Crystal	Symmetry	Functional	Result	experimental value
double perovskite La₂NiTiO₆	-	r²SCAN+U	ΔHf -3.25 eV/atom	-
tellurium trioxide	#63	r²SCAN+rVV10	rigidity modulus 45 GPa; elastic modulus 111 GPa	-
Hg1 Mg4 S5	#12	r²SCAN+rVV10	ΔHf -1.37 eV/atom	-
Cs3Co3FeO8	P-4	PBE+U	average volume per atom 19.6 Å^3/atom	-
Co5 Pt1	#189	r²SCAN	D_calc 11.73 g/cm³; formation energy with respect to competing phases 46 meV per atom; cohesive energy (E_coh) 4.92 eV/atom; total DOS at the Fermi energy 0.81 per eV per atom	-
C1 Gd3 Tl1	#221	r²SCAN	average volume per atom 24.6 Å^3/atom	-
Ca3 Cr2 O5	#71	r²SCAN	calculated VBM–CBM gap 0.87 eV	-
Br7 K1 Pd3	#146	HSE06	calculated min. direct gap 2.15 eV	-
lithium calcium germanate	#121	DD-r²SCANH with spin-orbit coupling	DD-r2SCANH minimum direct gap minus fundamental gap 0.02 eV	-
bromide of Millon's base (Hg₂NBr)	-	r²SCAN+rVV10	magnetic moment 0.00 μB/atom	-
Sn1 V3	#223	r²SCAN	rigidity modulus 74 GPa; elastic modulus 184 GPa	-
Ca1 Ga4 N4	#164	r²SCANh	calculated min. direct gap 2.33 eV; D_calc 5.59 g/cm³; formation energy with respect to competing phases 65 meV per atom	-
HgIO3	C2/m	HSE06	ΔHf -0.17 eV/atom	-
Cs3As	Fm-3m	HSE06	calculated VBM–CBM gap 1.52 eV	-
Cl1 La1 Nb2 O7 Rb2	#123	r²SCAN	magnetic moment 0.00 μB/atom	-
Bi1 Ca1 O3	#146	r²SCANh	magnetic moment 0.00 μB/atom	-
Cd1 O5 Sr2 Zr1	#46	HSE06	calculated min. direct gap 3.99 eV	-
Pb2HfTiO6	P4mm	r²SCANh	calculated VBM–CBM gap 3.55 eV	-
O4 Rb1 Sc1 Zr1	#11	r²SCAN+rVV10	D_calc 4.03 g/cm³; formation energy with respect to competing phases 35 meV per atom; cohesive energy (E_coh) 6.56 eV/atom	-
PdPtI8	I41	r²SCAN+rVV10	ΔHf -0.15 eV/atom	-
As4 Ce1 Cs1 Ni4	#123	r²SCAN	ΔHf -0.64 eV/atom	-
C3 Ta1 Zr2	#164	PBE	D_calc 8.94 g/cm³; formation energy with respect to competing phases 0 meV per atom; cohesive energy (E_coh) 8.16 eV/atom; total DOS at the Fermi energy 0.26 per eV per atom	-
Ir6 Mn6 Ta1	#139	r²SCAN	calculated VBM–CBM gap 0.00 eV	-
Cs1 Mg1 Se2 Te1 Y1	#63	HSE06 under pressure (with r²SCAN+rVV10's cells and pressures)	HSE06 volume deformation potential of the minimum direct band gap 0.96 eV	-
Cl4 Mn1 Na1	#14	r²SCAN+U	D_calc 2.52 g/cm³	-
C11b Ti₂Pd	-	r²SCAN	D_calc 7.03 g/cm³; formation energy with respect to competing phases -42 meV per atom; cohesive energy (E_coh) 4.94 eV/atom; total DOS at the Fermi energy 0.58 per eV per atom	-
cesium hexafluorohafnate	#225	HSE06	calculated VBM–CBM gap 9.50 eV	-
BaPt2Bi	P63/mmc	r²SCAN	average volume per atom 27.4 Å^3/atom	-
Np1 O4 Sr1	#166	PBE	ΔHf -2.90 eV/atom	-
Au1 K1 S2 Zn1	#67	r²SCAN+rVV10	calculated VBM–CBM gap 1.85 eV	-
V5Si3	P63/mcm	r²SCAN	average volume per atom 13.1 Å^3/atom	V5Si3 (I4/mcm): volume 13.21 Å³/atom (diffraction)
Ag1 Pa1 Se3	#161	r²SCAN+rVV10	average volume per atom 26.4 Å^3/atom	-